According to DFT-r2SCAN, Ca1 In1 Nd1 in P63/mmc has an incompressibility of 43 GPa.
According to r2SCAN+rVV10, Nb3Sb3Te4 in I-42m has an incompressibility of 102 GPa.
When Ca1 Ir1 O3 (Pnma) is measured, the bulk modulus is 198 GPa (single crystal, single-crystal compression to 8 GPa). According to DFT-r2SCAN, Ca1 Ir1 O3 in Pnma has an incompressibility of 194 GPa.
At the DFT-r2SCAN level, Co1 Hf6 N4 in Cmcm shows an incompressibility of 221 GPa.
Experiment gives CuAl2 (I4/mcm) a bulk modulus of 113.4 GPa (4.2 K, ultrasonic pulse-echo). According to DFT-PBEsol, khatyrkite (CuAl2) has an incompressibility of 110 GPa.
At the r2SCAN+rVV10 level, As5 O5 Sc9 in P4/n shows an incompressibility of 115 GPa.
At the r2SCAN+rVV10 level, Ir1 Na1 Se2 in P-3m1 shows an incompressibility of 69 GPa.
According to DFT-r2SCAN, C1 Ga8 O28 Si7 in P1 has an incompressibility of 130 GPa.
According to DFT-r2SCAN, Cs2SrCl4 in I4/mmm has an incompressibility of 18 GPa.
At the DFT-r2SCAN level, Pd5 Se1 Tl1 in P4/mmm shows an incompressibility of 140 GPa.
At the DFT-r2SCAN level, In3 Rh4 Ti1 in Im-3m shows an incompressibility of 183 GPa.
According to r2SCAN+rVV10, In3 Sb1 Te3 in Cm has an incompressibility of 27 GPa.